* orthorhombic Ru₄NiPdAl₄ (No. 38), ε_[001] = -1.5%, uniaxial: MACE-MPA-0 (machine-learned potential) (remark: without LO-TO splitting) maximum zone-center phonon frequency (no LO-TO splitting) 309 cm-1
* cubic KAg₂Sb (No. 225): AM05 (remark: without LO-TO splitting) maximum zone-center phonon frequency (no LO-TO splitting) 182 cm-1
* Ag4ZrTe3S (Cm), on the lattice of Ag4TiTe3S: DFT-PBEsol (remark: without LO-TO splitting) maximum zone-center phonon frequency (no LO-TO splitting) 374 cm-1
* beta-SiC: CAM-B3LYP (remark: without LO-TO splitting) maximum zone-center phonon frequency (no LO-TO splitting) 819 cm-1 [experimental value: highest zone-centre phonon = 797.5 cm⁻¹ (3C (zinc blende), 292 K, FTIR reflectance)]
* orthorhombic SrSnO₃ (No. 74): r2SCAN+D3(BJ)-ATM (remark: without LO-TO splitting) maximum zone-center phonon frequency (no LO-TO splitting) 772 cm-1
* tetragonal BeZn₄S₅ (No. 119), under biaxial strain of +2.4% in the (001) plane: DFT-PBEsol (remark: without LO-TO splitting) maximum zone-center phonon frequency (no LO-TO splitting) 536 cm-1
* tetragonal MnTlAl₂ (No. 139): DFT-PBEsol (remark: not the ground state; without LO-TO splitting) maximum zone-center phonon frequency (no LO-TO splitting) 288 cm-1
* trigonal AlPbO₃ (No. 162): DFT-PBEsol (remark: without LO-TO splitting) maximum zone-center phonon frequency (no LO-TO splitting) 663 cm-1
* LiMgHgBi (F-43m): PET-OMat-S (machine-learned potential) (remark: without LO-TO splitting) maximum zone-center phonon frequency (no LO-TO splitting) 193 cm-1
* rhombohedral MgSc₂Se₄ (No. 166): PET-OMAD-S+D3(BJ) (machine-learned potential) (remark: without LO-TO splitting) maximum zone-center phonon frequency (no LO-TO splitting) 363 cm-1
* K2NiF4-type Ca2SiO4 (I4/mmm), +2% biaxial strain in the (100) plane, other dimensions held: rigid-ion Morse (force field) (remark: without LO-TO splitting) maximum zone-center phonon frequency (no LO-TO splitting) 821 cm-1
* Ti2Co3NiAl6 (I4mm): PET-OMAD-S (machine-learned potential) (remark: without LO-TO splitting) maximum zone-center phonon frequency (no LO-TO splitting) 380 cm-1
* orthorhombic BaAg₂VS₄ (No. 23): DFT-PBEsol (remark: without LO-TO splitting) maximum zone-center phonon frequency (no LO-TO splitting) 420 cm-1
* tetragonal SrBr₂ (No. 136): DFT-PBEsol (remark: without LO-TO splitting) maximum zone-center phonon frequency (no LO-TO splitting) 145 cm-1
* Cd2Hg2Zn3Te7 (R3m): PET-OMat-S (machine-learned potential) (remark: without LO-TO splitting) maximum zone-center phonon frequency (no LO-TO splitting) 175 cm-1
* orthorhombic Cu₂HgSnS₂Se₂ (No. 42): DFT (r2SCAN) (remark: without LO-TO splitting) maximum zone-center phonon frequency (no LO-TO splitting) 312 cm-1
* tetragonal Fr₂CaH₄ (No. 139): DFT (r2SCAN) (remark: without LO-TO splitting) maximum zone-center phonon frequency (no LO-TO splitting) 995 cm-1
* Ni₂SiO₄ spinel, under biaxial strain of -0.8% in the (110) plane: rigid-ion Morse (force field) (remark: without LO-TO splitting) maximum zone-center phonon frequency (no LO-TO splitting) 903 cm-1 [experimental value: unstrained Ni2SiO4 (Fd-3m): highest zone-centre phonon = 848 cm⁻¹ (Raman)]
* MgCdSc8Zr2 (I4/mmm), +0.8% biaxial strain in the (110) plane: DFT (r2SCAN) (remark: without LO-TO splitting) maximum zone-center phonon frequency (no LO-TO splitting) 261 cm-1
* KCs4CuO2Se (P4/mmm): DFT-PBEsol (remark: without LO-TO splitting) maximum zone-center phonon frequency (no LO-TO splitting) 618 cm-1
* cubic TaCo (No. 221): DFT (LDA) (remark: not the ground state; doubtful; without LO-TO splitting) maximum zone-center phonon frequency (no LO-TO splitting) 162 cm-1
* InGa4N3As2 (R3m): DFT-PBEsol (remark: without LO-TO splitting) maximum zone-center phonon frequency (no LO-TO splitting) 610 cm-1
* PtNi3 (R-3m), +1.5% shear strain between [1-100] and [0001]: DFT-PBEsol (remark: without LO-TO splitting) maximum zone-center phonon frequency (no LO-TO splitting) 293 cm-1
* Co3PtN (Pm-3m): DFT (r2SCAN) (remark: without LO-TO splitting) maximum zone-center phonon frequency (no LO-TO splitting) 600 cm-1
* tetragonal Be₂CdZn₂Te₅ (No. 119): r2SCAN+D4 (remark: without LO-TO splitting) maximum zone-center phonon frequency (no LO-TO splitting) 482 cm-1
* tetragonal HfZrCo₂As₂ (No. 115): hybrid DFT (HSE06) (remark: without LO-TO splitting) maximum zone-center phonon frequency (no LO-TO splitting) 276 cm-1
* Rb2CdZrO4 (I-4), on the lattice of K2CdZrO4: DFT (r2SCAN) (remark: without LO-TO splitting) maximum zone-center phonon frequency (no LO-TO splitting) 753 cm-1
* orthorhombic Nb₂Ni (No. 69): hybrid DFT (HSE06) (remark: without LO-TO splitting) maximum zone-center phonon frequency (no LO-TO splitting) 230 cm-1
* tetragonal MgZn₄S₃Te₂ (No. 119): DFT-PBEsol (remark: without LO-TO splitting) maximum zone-center phonon frequency (no LO-TO splitting) 336 cm-1
* hexagonal La₂TeS (No. 194): PET-MAD-S 1.6 (machine-learned potential) (remark: without LO-TO splitting) maximum zone-center phonon frequency (no LO-TO splitting) 234 cm-1
* monoclinic Ti₂MoC (No. 12): DFT (r2SCAN) (remark: without LO-TO splitting) maximum zone-center phonon frequency (no LO-TO splitting) 643 cm-1
* tetragonal HgTe (No. 136): SevenNet-0 (machine-learned potential) (remark: without LO-TO splitting) maximum zone-center phonon frequency (no LO-TO splitting) 127 cm-1 [experimental value: HgTe (zinc blende, F-43m): highest zone-centre phonon = 116 cm⁻¹ (film, 1.5 K, resonant Raman scattering)]